DFT results

MgNd2SiO6 (space group P2_1/c, monoclinic) | GGA-PBE | volume: 11.1 Å³ per atom
Hf2NiP (space group P21/m) | r²SCAN | volume: 16.1 Å³ per atom
O4N3H9S2 (space group P1) | r2SCAN+D4 | density: 1.69 g/cm³ | energy above competing phases: 148 meV/atom
NaLiCu2F6 (space group Pc) | r²SCAN | density: 3.99 g/cm³ | cohesive energy: 3.88 eV/atom
BaNi2P2 (space group I4/mmm) | r²SCAN | density: 5.72 g/cm³ | energy above competing phases: -6 meV/atom | cohesive energy: 4.51 eV/atom | states at Fermi level: 0.661 per eV per atom
NaKS (space group P-62m, hexagonal) | r²SCAN | volume: 25.1 Å³ per atom
K3B6O10Br (space group R3m) | r²SCAN | density: 2.68 g/cm³ | energy above competing phases: -16 meV/atom | cohesive energy: 6.01 eV/atom
Be3CrSc2 (space group R-3m, rhombohedral), spin polarisation off | r²SCAN | shear modulus: 51 GPa | Young's modulus: 131 GPa
AgVF4 (space group P21/c) | r2SCAN+U | net moment: 0.33 μB per atom
α-CsSO2F | r²SCAN | energy of formation: -1.92 eV per atom
CrV2B6 (space group P6/mmm, hexagonal) | r²SCAN | volume: 7.8 Å³ per atom
HfLi2F6 (space group P-31m, trigonal) | GGA-PBE | volume: 11.5 Å³ per atom [lab value: volume = 11.06 Å³/atom (293 K, diffraction)]
Li4SiO4 (space group Cmcm, orthorhombic) | r²SCAN | density: 2.48 g/cm³ | energy above competing phases: -33 meV/atom | cohesive energy: 5.03 eV/atom [lab value: Li4SiO4 (orthorhombic): density = 2.33 g/cm³]
MgSr2Ge2O7 melilite | G0W0 from r2SCAN | least direct gap by G0W0 from r2SCAN: 6.72 eV | excess of the least direct gap over the band gap by G0W0 from r2SCAN: 0.10 eV
ReNiF6 (space group R-3, rhombohedral) | PBE+U | volume: 13.8 Å³ per atom
Ti2Pd2Sn (space group P4/mbm) | r²SCAN | energy of formation: -0.53 eV per atom
La2Ni3As4 (space group C222) | r²SCAN | net moment: 0.00 μB per atom
Ru2KRbCs2O8 (space group P-3m1, trigonal) | r²SCAN | net moment: 0.00 μB per atom
ZrO2 (space group P-3m1, trigonal) | HSE06+D3 | volume: 13.6 Å³ per atom [lab value: ZrO2 (P21/c): volume = 11.72 Å³/atom (diffraction)]
RhVO4 (space group Cmcm) | r2SCAN+U | energy of formation: -1.78 eV per atom
In2SiF6 (space group Fm-3m, cubic) | r2SCAN+rVV10 | density: 4.26 g/cm³ | cohesive energy: 4.47 eV/atom
NpF4 (space group C2) | r²SCAN | net moment: 0.00 μB per atom
RhSr2O4 (space group Cmce, orthorhombic) | r²SCAN | centre of the filled O p states: -3.01 eV
CrBrCl (space group Cm, monoclinic) | r2SCAN+rVV10 | volume: 24.4 Å³ per atom